Relaxed structures from a DFT study of Zn on Sb's site in Sb2S3 (Pnma)

They can include metastable forms and reference structures, such as a clean host or a free molecule. Learned potentials proposed many of the starting structures, and made any amorphous part.

A periodic cell (S36Sb23Zn, charge -1), relaxed in r2SCAN+rVV10 with forces of up to 0.11 eV/Å left:
60
Lattice="0 0 -11.2231 0 -11.4668 0 -11.522 0 0" pbc="T T T"
Sb -7.808 -10.303 -11.198
Sb -3.725 -10.306 -11.198
Sb -9.642 -6.921 -10.617
Sb -1.869 -6.918 -10.608
Sb -5.753 -6.92 -10.398
S -5.79 -1.474 -10.147
S -9.619 -1.427 -10.149
S -1.962 -1.441 -10.146
S -1.752 -9.206 -9.659
S -9.751 -9.204 -9.646
S -5.761 -9.166 -9.409
Sb -7.716 -2.573 -8.908
Sb -3.858 -2.582 -8.904
Sb -0.022 -2.543 -8.905
S -11.516 -6.236 -8.787
S -7.689 -6.264 -8.715
S -3.813 -6.279 -8.717
S -7.694 -0.558 -7.372
S -3.858 -0.565 -7.373
S -0.013 -0.528 -7.37
Sb -7.683 -8.272 -7.23
Sb -3.81 -8.284 -7.214
Sb -11.504 -8.218 -7.232
S -9.612 -3.46 -6.593
S -5.767 -3.462 -6.598
S -1.917 -3.462 -6.598
S -5.738 -7.265 -5.929
S -9.595 -7.163 -5.925
S -1.89 -7.166 -5.925
Sb -9.617 -1.182 -5.626
Sb -5.779 -1.19 -5.62
Sb -1.936 -1.186 -5.629
Sb -11.516 -4.564 -4.831
Sb -7.68 -4.571 -4.849
Sb -3.832 -4.571 -4.846
S -7.726 -10.104 -4.52
S -3.819 -10.11 -4.524
S -0.011 -10.057 -4.539
S -7.684 -2.3 -3.872
S -3.851 -2.299 -3.874
S -0.005 -2.291 -3.853
Sb -5.775 -9.059 -3.238
Sb -9.624 -8.989 -3.236
Sb -1.926 -8.999 -3.245
S -9.588 -5.173 -3.084
S -5.757 -5.217 -3.094
S -1.925 -5.17 -3.084
S -5.76 -11.015 -1.715
S -9.753 -10.914 -1.609
S -1.784 -10.922 -1.61
Sb -5.748 -3.194 -1.572
Sb -9.573 -3.137 -1.577
Sb -1.921 -3.132 -1.577
S -11.512 -7.68 -1.181
S -7.673 -8.06 -1.017
S -3.848 -8.06 -1.013
Zn -0.014 -9.825 -0.299
S -7.667 -4.29 -0.317
S -3.818 -4.289 -0.317
S -11.506 -4.19 -0.299

A periodic cell (S36Sb23Zn, charge +1), relaxed in r2SCAN+rVV10:
60
Lattice="0 0 -11.2231 0 -11.4668 0 -11.522 0 0" pbc="T T T"
Zn -10.62 -10.803 -11.046
Sb -3.503 -10.09 -10.953
Sb -5.772 -6.896 -10.47
Sb -9.626 -7.091 -10.419
Sb -1.942 -6.791 -10.39
S -9.849 -1.464 -10.279
S -5.871 -1.465 -10.205
S -2.024 -1.45 -10.229
S -9.669 -9.351 -9.462
S -5.634 -9.158 -9.414
S -1.949 -8.999 -9.22
Sb -0.162 -2.561 -8.914
Sb -7.756 -2.498 -8.868
Sb -3.933 -2.54 -8.937
S -7.771 -6.357 -8.763
S -11.416 -6.292 -8.64
S -3.871 -6.148 -8.633
S -7.827 -0.478 -7.421
S -3.948 -0.503 -7.436
S -0.11 -0.539 -7.418
Sb -3.888 -8.285 -7.33
Sb -11.368 -8.366 -7.244
Sb -7.635 -8.338 -7.069
S -9.703 -3.427 -6.653
S -5.918 -3.389 -6.745
S -2.028 -3.434 -6.688
S -9.552 -7.248 -5.862
S -1.829 -7.221 -5.933
S -5.801 -7.134 -5.927
Sb -5.899 -1.155 -5.67
Sb -2.07 -1.176 -5.686
Sb -9.747 -1.18 -5.636
Sb -7.773 -4.561 -4.913
Sb -3.941 -4.549 -4.895
Sb -0.077 -4.539 -4.922
S -3.77 -10.08 -4.582
S -7.626 -9.968 -4.552
S -0.018 -10.086 -4.469
S -3.979 -2.27 -3.965
S -7.776 -2.295 -3.908
S -0.103 -2.285 -3.921
Sb -1.906 -8.62 -3.768
Sb -5.674 -8.933 -3.303
Sb -9.597 -8.979 -3.185
S -9.691 -5.234 -3.181
S -5.84 -5.196 -3.16
S -2.044 -5.186 -3.185
S -9.325 -11.066 -1.81
S -5.531 -10.956 -1.81
Sb -9.688 -3.232 -1.641
Sb -5.865 -3.206 -1.599
Sb -1.992 -3.221 -1.562
S -0.258 -8.219 -1.073
S -1.024 -10.14 -0.957
S -7.563 -8.07 -1.004
S -3.743 -7.921 -0.861
S -0.085 -4.387 -0.391
S -7.769 -4.32 -0.365
S -3.909 -4.322 -0.336
Sb -7.38 -10.408 -0.212

A periodic cell (S36Sb23Zn, atomic moments summing to 0.5 μB), relaxed in r2SCAN+rVV10:
60
Lattice="0 0 -11.2231 0 -11.4668 0 -11.522 0 0" pbc="T T T"
Zn -10.698 -10.827 -11.057
Sb -3.47 -10.122 -10.933
Sb -5.814 -6.935 -10.509
Sb -9.691 -7.113 -10.398
Sb -1.938 -6.797 -10.379
S -9.866 -1.44 -10.308
S -5.811 -1.508 -10.166
S -1.979 -1.442 -10.222
S -9.705 -9.381 -9.494
S -5.653 -9.139 -9.343
S -1.943 -9.022 -9.234
Sb -0.103 -2.568 -8.96
Sb -3.891 -2.568 -8.93
S -7.827 -6.363 -8.78
Sb -7.649 -2.541 -8.761
S -11.458 -6.333 -8.62
S -3.852 -6.135 -8.631
S -3.881 -0.522 -7.451
Sb -3.928 -8.272 -7.379
S -0.079 -0.555 -7.411
S -7.809 -0.453 -7.442
Sb -11.373 -8.406 -7.081
Sb -7.684 -8.34 -7.1
S -5.916 -3.361 -6.842
S -1.98 -3.456 -6.63
S -9.659 -3.43 -6.617
S -5.837 -7.175 -5.949
S -1.847 -7.195 -5.914
S -9.559 -7.183 -5.844
Sb -5.869 -1.153 -5.682
Sb -2.034 -1.177 -5.671
Sb -9.742 -1.101 -5.64
Sb -0.022 -4.496 -4.964
Sb -7.769 -4.561 -4.852
Sb -3.859 -4.652 -4.772
S -11.441 -10.074 -4.6
S -3.841 -10.131 -4.584
S -7.685 -10.019 -4.634
S -3.98 -2.305 -3.985
S -7.694 -2.279 -3.908
S -0.057 -2.256 -3.917
Sb -2.221 -8.43 -3.759
Sb -5.726 -8.997 -3.387
Sb -9.653 -8.995 -3.327
S -9.634 -5.188 -3.158
S -5.794 -5.233 -3.084
S -1.989 -5.141 -3.123
S -9.366 -11.044 -1.83
S -5.612 -10.989 -1.844
Sb -9.629 -3.173 -1.603
Sb -5.826 -3.193 -1.595
Sb -1.969 -3.125 -1.537
S -0.336 -8.231 -1.116
S -1.072 -10.17 -1.014
S -7.561 -8.074 -0.947
S -3.79 -7.963 -0.832
S -0.062 -4.325 -0.416
S -7.733 -4.298 -0.346
S -3.844 -4.277 -0.329
Sb -7.45 -10.445 -0.249

A periodic cell (S36Sb23Zn, charge -1), relaxed in r2SCAN+rVV10:
60
Lattice="0 0 -11.2231 0 -11.4668 0 -11.522 0 0" pbc="T T T"
Sb -7.726 -10.303 -11.206
Sb -3.803 -10.299 -11.192
Sb 0.001 -10.28 -11.197
Sb -5.755 -6.955 -10.492
Sb -9.601 -6.921 -10.488
Sb -1.91 -6.918 -10.485
S -9.617 -1.46 -10.175
S -5.787 -1.469 -10.173
S -1.957 -1.464 -10.168
S -9.634 -9.171 -9.489
S -5.76 -9.179 -9.455
S -1.89 -9.175 -9.486
S -0.001 -6.153 -8.861
Sb -7.7 -2.579 -8.921
Sb -3.87 -2.585 -8.921
Sb -0.019 -2.568 -8.914
S -7.717 -6.259 -8.721
S -3.803 -6.255 -8.725
S -7.696 -0.554 -7.407
S -3.856 -0.559 -7.406
S -0.011 -0.531 -7.414
Sb -7.705 -8.273 -7.187
Sb -3.794 -8.268 -7.187
Zn -11.515 -7.251 -6.899
S -9.615 -3.462 -6.625
S -5.768 -3.467 -6.64
S -1.915 -3.463 -6.627
S -5.749 -7.203 -5.945
S -9.525 -7.247 -5.808
S -1.979 -7.234 -5.808
Sb -9.613 -1.174 -5.672
Sb -1.94 -1.174 -5.678
Sb -5.779 -1.208 -5.636
Sb -7.687 -4.586 -4.88
Sb -3.83 -4.59 -4.877
Sb -11.518 -4.544 -4.817
S -7.705 -10.092 -4.579
S -3.855 -10.096 -4.581
S -0.011 -10.086 -4.578
S -7.683 -2.303 -3.904
S -3.854 -2.304 -3.908
S -0.005 -2.277 -3.87
Sb -9.635 -8.991 -3.332
Sb -5.78 -9.023 -3.269
Sb -1.923 -9.005 -3.33
S -9.595 -5.188 -3.104
S -5.758 -5.228 -3.115
S -1.919 -5.185 -3.104
S -9.588 -10.982 -1.742
S -5.768 -11.003 -1.745
S -1.939 -10.986 -1.735
Sb -5.75 -3.205 -1.609
Sb -9.57 -3.145 -1.601
Sb -1.919 -3.144 -1.596
S -7.651 -8.058 -1.016
S -3.874 -8.06 -1.017
S -0.003 -8.052 -1.035
S -11.503 -4.236 -0.368
S -7.665 -4.296 -0.336
S -3.822 -4.293 -0.336

A periodic cell (S36Sb23Zn, charge +1), relaxed in r2SCAN+rVV10 with forces of up to 0.19 eV/Å left:
60
Lattice="0 0 -11.2231 0 -11.4668 0 -11.522 0 0" pbc="T T T"
Sb -3.869 -10.272 -11.161
Sb -2.014 -6.847 -10.628
Sb -5.97 -6.886 -10.448
S -9.618 -1.482 -10.18
S -5.796 -1.43 -10.195
S -1.94 -1.419 -10.207
Sb -9.748 -7.026 -10.06
S -2.004 -9.159 -9.636
S -5.64 -9.183 -9.445
Sb -7.695 -2.562 -8.915
Sb -3.858 -2.488 -8.917
Sb -0.033 -2.526 -8.888
S -10.001 -9.124 -8.849
S -3.902 -6.215 -8.823
S -7.617 -6.274 -8.609
S -0.521 -6.049 -8.543
Sb -3.786 -8.296 -7.532
S -7.687 -0.551 -7.385
S -3.849 -0.484 -7.381
S -0.018 -0.51 -7.382
Sb -7.554 -8.376 -7.044
S -1.232 -7.065 -6.904
Zn -10.991 -8.555 -6.702
S -9.608 -3.454 -6.642
S -5.74 -3.441 -6.628
S -1.916 -3.392 -6.624
S -5.577 -7.264 -5.945
S -9.295 -7.171 -5.811
Sb -9.602 -1.188 -5.642
Sb -5.788 -1.193 -5.627
Sb -1.92 -1.146 -5.626
Sb -7.7 -4.556 -4.87
Sb -3.871 -4.562 -4.884
Sb 0 -4.546 -4.875
S -11.416 -9.872 -4.772
S -7.669 -10.08 -4.646
S -3.842 -9.958 -4.428
S -7.694 -2.282 -3.876
S -3.841 -2.315 -3.868
S -0.007 -2.297 -3.865
Sb -9.546 -8.85 -3.462
Sb -5.805 -8.842 -3.395
Sb -1.992 -8.854 -3.056
S -1.915 -5.268 -3.138
S -9.593 -5.22 -3.128
S -5.749 -5.21 -3.131
S -9.634 -10.966 -1.866
S -1.811 -10.968 -1.79
S -5.927 -10.884 -1.776
Sb -1.893 -3.27 -1.585
Sb -9.595 -3.246 -1.559
Sb -5.759 -3.208 -1.582
S -3.853 -8.103 -1.203
S -11.482 -8.03 -0.942
S -7.962 -8.012 -0.657
S -11.506 -4.365 -0.291
S -7.649 -4.344 -0.305
S -3.833 -4.308 -0.319
Sb -7.788 -10.443 -0.184
Sb -0.035 -10.325 -0.036

A periodic cell (S36Sb23Zn, atomic moments summing to 0.5 μB), relaxed in r2SCAN+rVV10 with forces of up to 0.12 eV/Å left:
60
Lattice="0 0 -11.2231 0 -11.4668 0 -11.522 0 0" pbc="T T T"
Sb -3.879 -10.263 -11.132
Sb -2.041 -6.873 -10.552
Sb -5.945 -6.94 -10.46
S -9.61 -1.477 -10.187
S -5.786 -1.444 -10.19
S -1.935 -1.436 -10.215
Sb -9.755 -7 -10.082
S -5.728 -9.251 -9.57
S -2.015 -9.186 -9.601
S -10.015 -9.099 -8.869
Sb -7.695 -2.572 -8.923
Sb -3.849 -2.517 -8.916
Sb -0.02 -2.543 -8.917
S -3.911 -6.279 -8.751
S -7.623 -6.276 -8.645
S -0.365 -5.997 -8.65
S -7.681 -0.557 -7.401
S -3.84 -0.502 -7.399
S -0.011 -0.525 -7.398
Sb -3.694 -8.193 -7.137
Sb -7.547 -8.345 -7.035
S -1.191 -6.979 -6.958
Zn -10.994 -8.513 -6.693
S -9.598 -3.457 -6.646
S -5.735 -3.452 -6.641
S -1.905 -3.418 -6.632
S -5.653 -7.191 -5.862
S -9.291 -7.146 -5.822
Sb -9.61 -1.181 -5.66
Sb -5.78 -1.2 -5.644
Sb -1.924 -1.164 -5.649
Sb -11.517 -4.552 -4.879
Sb -7.702 -4.559 -4.865
Sb -3.869 -4.575 -4.883
S -11.455 -9.882 -4.802
S -7.687 -10.087 -4.647
S -3.909 -10.03 -4.398
S -7.681 -2.278 -3.881
S -3.838 -2.315 -3.888
S -0.003 -2.29 -3.881
Sb -9.59 -8.914 -3.408
Sb -5.847 -8.906 -3.315
Sb -2.033 -8.862 -3.095
S -1.908 -5.26 -3.142
S -9.583 -5.202 -3.121
S -5.741 -5.211 -3.118
S -9.65 -10.965 -1.862
S -1.816 -10.971 -1.817
S -5.939 -10.949 -1.755
Sb -9.575 -3.204 -1.575
Sb -5.744 -3.203 -1.588
Sb -1.894 -3.246 -1.593
S -3.86 -8.109 -1.194
S -0.002 -8.024 -0.993
S -7.927 -8.005 -0.784
S -11.49 -4.331 -0.323
S -7.646 -4.326 -0.325
S -3.815 -4.315 -0.326
Sb -7.741 -10.373 -0.121
Sb -0.069 -10.298 -0.049

A periodic cell (S36Sb23Zn, charge +1), relaxed in r2SCAN+rVV10:
60
Lattice="0 0 -11.2231 0 -11.4668 0 -11.522 0 0" pbc="T T T"
Sb -3.846 -10.321 -11.178
Sb -1.749 -7.162 -10.613
Sb -9.181 -6.686 -10.614
Sb -5.51 -6.883 -10.417
S -5.848 -1.423 -10.159
S -1.981 -1.432 -10.188
S -9.671 -1.411 -10.147
S -1.954 -9.427 -9.654
S -5.686 -9.219 -9.591
S -9.97 -8.75 -9.279
Sb -7.742 -2.529 -8.861
Sb -3.923 -2.526 -8.909
Sb -0.056 -2.52 -8.923
S -3.701 -6.308 -8.732
S -7.52 -6.238 -8.74
S -11.294 -7.287 -8.62
S -3.874 -0.526 -7.369
S -0.058 -0.521 -7.369
S -7.742 -0.517 -7.35
Sb -7.704 -8.303 -7.143
Sb -3.753 -8.279 -7.148
S -9.645 -3.442 -6.581
S -5.793 -3.431 -6.632
S -1.973 -3.443 -6.556
Zn -0.009 -7.953 -6.318
S -5.714 -7.202 -5.957
S -9.385 -7.088 -5.809
S -2.068 -7.056 -5.809
Sb -1.96 -1.158 -5.655
Sb -9.634 -1.178 -5.604
Sb -5.813 -1.2 -5.597
S -11.508 -9.801 -4.817
Sb -7.735 -4.535 -4.847
Sb -3.858 -4.549 -4.822
Sb -0.039 -4.519 -4.808
S -7.677 -9.985 -4.687
S -3.886 -10.059 -4.514
S -7.712 -2.262 -3.853
S -3.923 -2.29 -3.789
S -0.042 -2.272 -3.818
Sb -5.773 -8.846 -3.463
Sb -9.567 -8.822 -3.442
Sb -1.946 -8.881 -3.282
S -5.808 -5.252 -3.077
S -9.626 -5.176 -3.078
S -1.948 -5.192 -3.076
S -9.587 -10.947 -1.994
S -1.844 -11.023 -1.928
S -5.931 -10.898 -1.854
Sb -5.752 -3.244 -1.612
Sb -1.932 -3.175 -1.553
Sb -9.645 -3.175 -1.533
S -11.493 -8.085 -1.118
S -3.756 -8.056 -1.051
S -7.691 -7.902 -1.045
Sb -0.041 -10.41 -0.252
Sb -7.704 -10.272 -0.27
S -7.742 -4.314 -0.255
S -3.843 -4.297 -0.295
S -0.025 -4.299 -0.286

A periodic cell (S36Sb23Zn, charge -1), relaxed in r2SCAN+rVV10:
60
Lattice="0 0 -11.2231 0 -11.4668 0 -11.522 0 0" pbc="T T T"
Sb -5.77 -7.002 -10.526
Sb -9.652 -6.987 -10.409
Sb -1.887 -6.986 -10.417
S -9.642 -1.472 -10.165
S -5.801 -1.466 -10.152
S -1.963 -1.469 -10.162
S -9.618 -9.284 -9.542
S -5.78 -9.263 -9.549
S -1.947 -9.28 -9.536
Sb -7.714 -2.579 -8.898
Sb -3.881 -2.58 -8.9
Sb -0.038 -2.573 -8.898
S -3.856 -6.302 -8.752
S -0.015 -6.428 -8.703
S -7.711 -6.302 -8.737
S -7.717 -0.553 -7.387
S -3.864 -0.557 -7.387
S -0.029 -0.541 -7.401
Sb -7.705 -8.29 -7.161
Sb -3.831 -8.286 -7.164
Zn -0.019 -7.616 -6.66
S -9.627 -3.45 -6.595
S -5.784 -3.447 -6.63
S -1.933 -3.449 -6.592
S -5.765 -7.195 -5.954
S -9.455 -7.149 -5.806
S -2.094 -7.125 -5.809
Sb -9.625 -1.159 -5.647
Sb -5.794 -1.2 -5.608
Sb -1.962 -1.159 -5.647
S -0.032 -9.823 -4.822
Sb -7.703 -4.566 -4.849
Sb -3.846 -4.561 -4.846
Sb -0.011 -4.527 -4.821
S -7.726 -10.057 -4.603
S -3.867 -10.065 -4.616
S -7.696 -2.281 -3.873
S -3.871 -2.277 -3.871
S -0.022 -2.273 -3.845
Sb -9.628 -8.923 -3.365
Sb -1.964 -8.938 -3.373
Sb -5.795 -9.005 -3.263
S -9.607 -5.182 -3.091
S -5.772 -5.224 -3.087
S -1.938 -5.181 -3.092
S -9.661 -10.991 -1.869
S -1.913 -10.999 -1.868
S -5.786 -11.027 -1.826
Sb -9.598 -3.17 -1.551
Sb -5.765 -3.212 -1.572
Sb -1.927 -3.169 -1.554
S -7.692 -8.087 -1.074
S -3.878 -8.079 -1.06
S -0.026 -8.068 -1.048
S -11.519 -4.292 -0.321
S -7.681 -4.308 -0.305
S -3.837 -4.306 -0.308
Sb -0.031 -10.338 -0.094
Sb -7.762 -10.33 -0.046
Sb -3.82 -10.33 -0.041

A periodic cell (S36Sb23Zn, charge -1), relaxed in r2SCAN+rVV10:
60
Lattice="0 0 -11.2231 0 -11.4668 0 -11.522 0 0" pbc="T T T"
Sb -5.765 -7.004 -10.52
Sb -9.666 -7.009 -10.368
Sb -1.862 -7.005 -10.358
S -9.627 -1.47 -10.17
S -5.785 -1.457 -10.154
S -1.945 -1.465 -10.165
S -9.588 -9.32 -9.553
S -5.771 -9.285 -9.587
S -1.96 -9.318 -9.548
Sb -7.697 -2.574 -8.901
Sb -3.866 -2.575 -8.904
Sb -0.021 -2.567 -8.9
S -7.681 -6.319 -8.741
S -3.864 -6.311 -8.745
S -0.01 -6.557 -8.613
S -3.845 -0.551 -7.386
S -7.703 -0.548 -7.388
S -0.009 -0.539 -7.403
Sb -7.695 -8.285 -7.119
Sb -3.826 -8.28 -7.124
S -9.609 -3.442 -6.593
S -5.769 -3.436 -6.631
S -1.918 -3.44 -6.591
Zn -0.015 -7.81 -6.53
S -5.758 -7.176 -5.936
S -9.423 -7.098 -5.812
S -2.108 -7.08 -5.81
Sb -9.603 -1.153 -5.644
Sb -5.776 -1.194 -5.607
Sb -1.944 -1.152 -5.645
S -0.018 -9.756 -4.896
Sb -7.685 -4.552 -4.844
Sb -3.828 -4.55 -4.842
Sb -11.517 -4.521 -4.832
S -7.715 -10.031 -4.606
S -3.854 -10.037 -4.613
S -7.679 -2.266 -3.868
S -3.853 -2.262 -3.868
S -0.005 -2.273 -3.845
Sb -9.596 -8.894 -3.362
Sb -1.966 -8.905 -3.365
Sb -5.778 -8.981 -3.247
S -9.591 -5.178 -3.094
S -5.755 -5.218 -3.083
S -1.924 -5.178 -3.094
S -9.667 -10.983 -1.909
S -5.779 -11.026 -1.855
S -1.882 -10.987 -1.908
Sb -5.748 -3.206 -1.569
Sb -9.584 -3.175 -1.546
Sb -1.907 -3.175 -1.55
S -7.697 -8.088 -1.09
S -3.853 -8.087 -1.095
S -0.016 -8.064 -1.036
S -11.502 -4.306 -0.315
S -7.662 -4.307 -0.302
S -3.82 -4.302 -0.303
Sb -7.746 -10.333 -0.064
Sb -3.816 -10.333 -0.067
Sb -0.014 -10.346 -0.12

A periodic cell (S72Sb47Zn, charge -1), relaxed in r2SCAN+rVV10:
120
Lattice="0 11.4668 -11.2231 0 -11.4668 -11.2231 -11.522 0 -11.2231" pbc="T T T"
Sb -9.608 -1.162 -28.09
S -7.693 1.416 -27.009
S -11.521 -2.288 -26.325
S -7.674 -2.294 -26.328
Sb -9.631 2.519 -25.787
S -9.598 -5.198 -25.554
S -9.602 6.278 -25.525
S -9.6 0.505 -24.209
S -5.762 0.515 -24.203
Sb -9.598 -3.161 -24.048
Sb -5.763 -3.186 -24.028
S -11.52 -8.022 -23.463
S -11.521 3.448 -23.441
S -7.674 3.446 -23.44
S -7.688 -4.275 -22.769
S -7.676 7.187 -22.759
Sb -7.679 1.172 -22.473
Sb -3.801 1.192 -22.428
Sb -9.608 -6.888 -21.684
Sb -9.596 4.551 -21.694
Sb -5.747 4.554 -21.692
S -9.6 -1.44 -21.391
S -5.767 -1.444 -21.384
S -1.923 -1.444 -21.379
S -9.598 10.023 -21.379
S -9.633 -9.155 -20.71
S -9.602 2.296 -20.696
S -5.754 2.299 -20.698
S -1.888 2.314 -20.706
Sb -7.685 -2.545 -20.128
Sb -3.845 -2.545 -20.121
Sb -7.673 8.923 -20.12
S -7.707 -6.245 -19.929
S -3.845 -6.249 -19.937
S -11.52 5.218 -19.938
S -7.672 5.219 -19.939
S -3.81 5.223 -19.93
S -11.52 -0.515 -18.606
S -7.681 -0.519 -18.607
S -3.841 -0.519 -18.609
S 0.001 -0.512 -18.613
S -7.678 10.948 -18.609
Sb -7.736 -8.27 -18.408
Sb -11.518 3.204 -18.417
Sb -7.658 3.204 -18.413
Sb -3.78 3.2 -18.406
Zn 0.001 4.183 -18.117
S -9.611 -3.436 -17.827
S -5.765 -3.438 -17.843
S -1.92 -3.437 -17.845
S -9.601 8.03 -17.844
S -5.755 8.03 -17.842
S -5.78 -7.186 -17.154
S -5.739 4.283 -17.153
S -1.925 -7.174 -17.15
S -9.594 4.294 -17.15
S -9.527 -7.214 -17.028
S -1.992 4.257 -17.027
Sb -9.593 -1.161 -16.858
Sb -5.757 -1.174 -16.851
Sb -1.913 -1.164 -16.868
Sb -5.762 10.295 -16.851
Sb -7.694 -4.562 -16.078
Sb -3.847 -4.565 -16.084
Sb 0 -4.559 -16.082
Sb -7.673 6.902 -16.084
Sb -3.825 6.907 -16.077
S -3.847 -10.023 -15.779
S -7.671 1.443 -15.778
S -3.828 1.414 -15.785
S -0.001 1.425 -15.824
S -7.679 -2.286 -15.091
S -3.845 -2.294 -15.105
S -3.84 9.183 -15.09
Sb -1.894 2.519 -14.558
Sb -5.775 -8.945 -14.505
Sb -1.926 -8.936 -14.497
Sb -9.596 2.532 -14.5
Sb -5.746 2.521 -14.503
S -5.758 -5.212 -14.323
S -1.923 -5.199 -14.331
S -5.761 6.257 -14.323
S -1.92 6.278 -14.3
S -1.922 -10.943 -12.975
S -9.6 0.528 -12.974
S -5.759 0.513 -12.979
S -1.922 0.503 -12.985
Sb -9.594 -3.161 -12.783
Sb -5.756 -3.186 -12.808
Sb -1.923 -3.16 -12.826
Sb -1.927 8.307 -12.783
S -3.858 -8.036 -12.243
S -7.663 3.431 -12.24
S -3.844 3.447 -12.216
S 0.001 -4.246 -11.573
S -3.831 -4.276 -11.547
S -3.843 7.188 -11.534
S 0.001 7.2 -11.535
Sb 0 1.174 -11.26
Sb -0.002 -10.254 -11.178
Sb -7.719 1.191 -11.204
Sb -3.846 1.175 -11.249
Sb -1.907 -6.889 -10.461
Sb -1.919 4.548 -10.469
Sb -5.766 4.552 -10.466
S -5.751 -1.445 -10.162
S -1.921 -1.44 -10.169
S -5.765 2.297 -9.473
S -1.918 2.294 -9.472
Sb -3.832 -2.546 -8.905
Sb 0.001 -2.542 -8.906
Sb 0.001 8.923 -8.889
S 0 -6.134 -8.832
S -3.837 -0.519 -7.385
Sb -3.857 3.2 -7.191
S -1.91 -3.436 -6.604
Sb -1.926 -1.162 -5.636
Sb -0.001 -4.527 -4.798
S 0.001 1.445 -4.548
S 0.001 -2.261 -3.844

A periodic cell (S72Sb47Zn, charge +1), relaxed in r2SCAN+rVV10:
120
Lattice="0 11.4668 -11.2231 0 -11.4668 -11.2231 -11.522 0 -11.2231" pbc="T T T"
S -11.51 -0.549 -29.853
Zn -10.936 2.911 -29.191
Sb -9.589 -1.177 -28.101
Sb -11.514 -4.54 -27.304
S -11.329 1.555 -27.304
S -7.567 1.398 -27.082
S -11.497 -2.272 -26.319
S -7.67 -2.328 -26.33
Sb -9.51 2.595 -25.969
S -9.604 -5.246 -25.572
S -9.558 6.242 -25.556
S -9.579 0.483 -24.364
S -5.768 0.453 -24.264
Sb -9.582 -3.271 -24.002
Sb -5.744 -3.248 -24.035
S -7.64 3.388 -23.449
S -11.458 -7.983 -23.208
S -7.649 -4.36 -22.76
S -11.507 7.134 -22.786
S -7.648 7.179 -22.768
S -11.514 -4.342 -22.722
Sb -7.781 1.041 -22.657
Sb -3.813 1.162 -22.433
Sb -9.647 4.497 -21.767
Sb -5.871 4.569 -21.744
S -9.572 -1.464 -21.414
S -5.744 -1.463 -21.418
S -1.9 -1.466 -21.421
S -9.602 9.971 -21.392
Sb -9.675 -7.001 -21.295
S -9.675 2.231 -20.814
S -2.057 2.337 -20.733
S -5.714 2.328 -20.603
Sb -7.667 8.897 -20.155
S -9.91 -9.113 -20.074
Sb -11.509 -2.524 -20.127
Sb -7.654 -2.546 -20.133
Sb -3.829 -2.517 -20.122
S -7.768 5.171 -20
S -3.953 5.281 -19.98
S -3.772 -6.289 -19.944
S -7.494 -6.267 -19.803
Sb -3.913 3.136 -18.796
S -11.509 -0.511 -18.607
S -7.664 -0.528 -18.615
S -3.817 -0.481 -18.616
S -7.641 10.908 -18.621
Sb -7.783 3.145 -18.458
Sb -7.448 -8.367 -18.219
S -1.212 4.362 -18.11
S -9.571 -3.46 -17.868
S -9.588 8.011 -17.873
S -5.744 7.984 -17.852
S -5.715 -3.413 -17.848
S -1.915 -3.398 -17.831
S -5.893 4.179 -17.224
S -9.676 4.29 -17.19
S -9.22 -7.161 -17.058
S -1.852 -7.171 -17.11
S -5.541 -7.162 -17.05
Sb -9.581 -1.201 -16.868
Sb -5.737 -1.159 -16.855
Sb -5.758 10.249 -16.858
Sb -1.873 -1.141 -16.848
Sb -11.492 -4.575 -16.103
Sb -7.657 -4.55 -16.061
Sb -3.829 -4.519 -16.061
Sb -7.676 6.883 -16.113
Sb -3.848 6.862 -16.123
S -7.817 1.399 -15.84
S -3.729 -10.053 -15.7
S -4.007 1.542 -15.714
S -11.503 -2.324 -15.096
S -7.662 -2.269 -15.086
S -3.812 -2.256 -15.069
S -3.818 9.102 -15.113
Sb -5.933 2.669 -14.707
Sb -5.681 -8.947 -14.455
Sb -1.883 -8.905 -14.484
Sb -9.659 2.51 -14.537
S -5.739 6.214 -14.372
S -1.9 6.186 -14.377
S -5.728 -5.198 -14.307
S -1.897 -5.21 -14.317
Sb -2.093 2.614 -14.306
S -1.865 0.463 -13.177
S -5.999 0.645 -12.973
S -1.833 -10.93 -12.913
S -9.646 0.554 -12.919
Sb -9.592 -3.21 -12.813
Sb -5.749 -3.158 -12.818
Sb -1.889 -3.208 -12.785
Sb -1.912 8.206 -12.824
S -3.8 3.381 -12.454
S -0.026 3.394 -12.363
S -3.907 -8.081 -12.303
S -7.946 3.522 -11.863
S -3.825 7.131 -11.552
S -3.833 -4.261 -11.535
Sb -0.024 1.126 -11.373
Sb -3.886 1.175 -11.279
Sb -0.028 -10.314 -11.165
Sb -7.673 1.135 -11.194
Sb -1.992 -6.846 -10.524
Sb -1.921 4.543 -10.509
Sb -5.856 4.593 -10.38
S -5.747 -1.431 -10.19
S -1.898 -1.425 -10.194
S -5.613 2.236 -9.596
S -1.947 2.22 -9.642
Sb -3.811 -2.515 -8.934
Sb 0 8.883 -8.9
S -0.04 5.147 -8.78
S -0.501 -6.039 -8.504
S -3.822 -0.52 -7.382
Sb -0.008 3.155 -7.202
Sb -3.732 3.203 -7.144
S -1.891 -3.446 -6.641
Sb -1.913 -1.194 -5.645
S -0.003 1.403 -4.545
